BaZnSb2 [P4/nmm]; r2SCAN; calculated E_gap 0.0 eV
ZnTe [P42/mnm], +3% shear strain between [110] and [001]; HSE06; calculated E_gap 2.2 eV; vs measured: unstrained ZnTe (phase not stated): band gap 2.26 eV (300 K, direct; zincblende and wurtzite not distinguished)
Ti3MoAl2 [P4/mmm], at 6 GPa; r2SCAN; relative volume variation -4.065 %
Bi2Se2Te [R3m], +3% biaxial strain in the (0001) plane, other dimensions held; PBE0; calculated minimum direct band gap 1.326 eV; vs measured: unstrained Bi2Se2Te (alloy, R-3m): band gap 0.25 eV (ARPES at 10-80 K)
BaMgO2 [P4/mmm]; OFR2; average volume per atom 16 A^3/atom
HfZr2Co9 [R-3m], +1% biaxial strain in the (0001) plane; r2SCAN; out-of-plane strain normal to (0001) -0.712 %
PbMgSe2 [Pmc21]; PBEsol; ΔHf -0.8 eV per atom
MnIr2Sn4 [R-3m]; MACE-MPA-0 (machine-learned potential) (remark: not the ground state); elastic modulus C44 23.97 GPa; Poisson's ratio (Voigt–Reuss–Hill average) 0.409; polycrystalline P-wave velocity 3.386 km/s; polycrystalline transverse sound velocity 1.331 km/s; θD from the mean sound velocity 165.8 K
Ba2In5Al3 [P-4m2]; PBEsol; average volume per atom 27 A^3/atom
BiAs2InSe2Te4 [Pm]; HSE06; calculated minimum direct band gap 0.603 eV
zinc-blende HgSe [F-43m], +3% shear strain between [001] and [110]; r2SCAN; average nearest-neighbor distance 2.681 Å; minimum first-shell distance around Se 2.681 Å; maximum distance from Se to its first-shell neighbors 2.683 Å
ScRh4In3 [R-3m]; MACE-MPA-0 (machine-learned potential); elastic modulus C44 42.82 GPa; Poisson's ratio (Voigt–Reuss–Hill average) 0.339; polycrystalline P-wave velocity 4.617 km/s; polycrystalline transverse sound velocity 2.276 km/s; θD from the mean sound velocity 296.7 K
LaCdSbS [R-3m]; r2SCAN; average volume per atom 29 A^3/atom
Au5Zn [P-62m], -0.5% uniaxial strain along [0001]; PET-OMat-S (machine-learned potential); E_strain 0.123 meV per atom; σ_uniaxial (tensile > 0) -0.452 GPa
MoMnCu6 [P-6m2]; PBEsol (remark: not the ground state); mean density of states in a window of roughly ±0.2 eV centred on EF 0.685 states/eV per atom; near-EF spin polarization -16.88 %; largest local magnetic moment (spin contribution) 3.708 μ_B
AlBiS [Cmc21]; HSE06; calculated E_gap 0.0 eV